Simulation summary

BaNiCu2 (R3m, #160); MACE-MPA-0 (machine-learned potential); elastic constant C44: 7.92 GPa; Poisson's ratio from the Hill-averaged bulk and shear moduli: 0.317
CaWF6 (Fm-3m, #225); LDA; density of states N(E) averaged over approximately EF ± 0.2 eV: 1.813 states/eV per atom
CuCdF5 (C2/m, #12); SevenNet-0 (machine-learned potential); G_VRH: 21.33 GPa; aggregate Young's modulus Y (VRH): 53.24 GPa; Poisson's ratio from the Hill-averaged bulk and shear moduli: 0.248; polycrystalline longitudinal elastic wave velocity vl: 3.708 km s⁻¹; S-wave velocity of the polycrystalline material: 2.147 km s⁻¹; θD from the mean sound velocity: 295.1 K
Mg2SnCdTe4 (C2/m, #12); LDA (remark: doubtful: it includes the strain energy of another functional's geometry); heat of formation: -0.53 eV atom⁻¹
TiMo2S2Se4 (P3m1, #156), under uniaxial strain of -2% in the [1-100] direction; r2SCAN+D3(BJ); density of states N(E) averaged over approximately EF ± 0.2 eV: 0.225 states/eV per atom; ΔE vs. the undeformed cell: 4.343 meV/atom; uniaxial stress σ (positive in tension): -3.337 GPa
SnPb4S2Te3 (I4mm), -0.8% biaxial strain in the (001) plane; HSE06; cell volume per atom: 30.9 Å³ per atom
NbTa2Pt2Al4 (C222, #21), pressurized to 4 GPa; r²SCAN; cell volume per atom: 15.9 Å³ per atom
Ca3Ti2O7 (Imm2, #44); r2SCAN-L (remark: doubtful: it includes the strain energy of another functional's geometry); heat of formation: -3.29 eV atom⁻¹ [lab value: Ca3Ti2O7 (Cmc21): formation enthalpy = -3950.5 kJ/mol (298 K)]
RhIn2 (I4/mcm, #140); BLYP; compression modulus: 50 GPa
MgMnF6 (P312, #149); MACE-MPA-0 (machine-learned potential); cell volume per atom: 12.1 Å³ per atom
HfZr2TaSe8 (P2/m, #10); rev-vdW-DF2; density of states N(E) averaged over approximately EF ± 0.4 eV: 0.310 states/eV per atom
Gd2Ni2In (P4/mbm, #127); PET-OMat-S (machine-learned potential); heat of formation: -0.49 eV atom⁻¹
Lu4CGa2 (I4/mmm); PBEsol; elastic constant C33: 125.9 GPa; elastic constant C44: 6.73 GPa; Poisson's ratio from the Hill-averaged bulk and shear moduli: 0.351
C10H12O8 (P-1, #2), pressurized to 4.5 GPa; MGGAC; harmonic average of the effective mass of holes over crystal directions: 3.531 m_e
Ba3SnS4 (P4/mmm, #123); r²SCAN; calculated Eg^dir: 1.156 eV
Zr3PdNiCuAl3 (P-6, #174); TM; density of states N(E) averaged over approximately EF ± 0.2 eV: 0.616 states/eV per atom
PbZrO3 (Pbam), +2% biaxial strain in the (001) plane; PBEsol; cell volume per atom: 14.5 Å³ per atom [lab value: unstrained PbZrO3 (Pbam): volume = 14.27 Å³/atom (100 K, diffraction)]
SeO2 (Aea2); LDA; calculated Eg^dir: 1.853 eV
C10H8Cl2CuI2N2 (P-1, #2), under uniaxial strain of +1.5% in the [100] direction; HSE06+D3(BJ); maximum local spin moment: 0.670 Bohr magnetons
InBiO2 (C2/c, #15); r²SCAN; crystal density: 8.838 g/cc; mean nearest-neighbor separation: 2.216 Å; a-axis lattice constant: 14.35 Å; unit cell dimension b: 3.231 Å; lattice parameter c: 6.060 Å; lattice parameter β (conventional cell): 107.9 degrees
C2H8N2 (P21/c, #14), pressurized to 2 GPa; r2SCAN+D3(BJ); electron band mass: 0.58 m_e
YPd2Bi (Pm-3m); PBEsol; ΔE vs. Fm-3m order: 103.3 meV/atom
Mn2FeIn3 (P4/mmm, #123); PBEsol; cell volume per atom: 16.2 Å³ per atom
Hg5SeTe4 (I-4m2); SevenNet-l3i5 (machine-learned potential); G_VRH: 11.96 GPa; aggregate Young's modulus Y (VRH): 32.24 GPa; elastic constant C11: 56.52 GPa; elastic constant C12: 19.26 GPa; elastic constant C13: 30.72 GPa; elastic constant C33: 43.05 GPa
Sc5Sb (Cmmm, #65), pressurized to 0.5 GPa; MS-PBEl; density of states N(E) averaged over approximately EF ± 0.2 eV: 1.496 states/eV per atom
Ni5Al6 (Immm), -1% biaxial strain in the (001) plane; EAM (force field); cell volume per atom: 12.1 Å³ per atom
MnFe2Al3 (Cmmm, #65), pressurized to 2 GPa; PBEsol; maximum first-shell bond length around manganese: 2.906 Å; volume change: -1.128 %
Sr2IrPt3In4 (P-4m2); PET-OMAD-S (machine-learned potential); elastic constant C44: 7.31 GPa; Poisson's ratio from the Hill-averaged bulk and shear moduli: 0.433; polycrystalline longitudinal elastic wave velocity vl: 3.195 km s⁻¹; S-wave velocity of the polycrystalline material: 1.097 km s⁻¹; θD from the mean sound velocity: 131.7 K
BaPdSb2 (Cmcm); HISS; cell volume per atom: 27.9 Å³ per atom
NbAg4 (C2/m, #12); PET-OMat-S (machine-learned potential); cell volume per atom: 17.8 Å³ per atom
MgVPO6 (Cm, #8); B3PW91; calculated energy band gap: 4.16 eV
VBr3 (C2/m, #12), in the VCl3 lattice; HSE06+D3(BJ); net magnetization: 0.50 μ_B/atom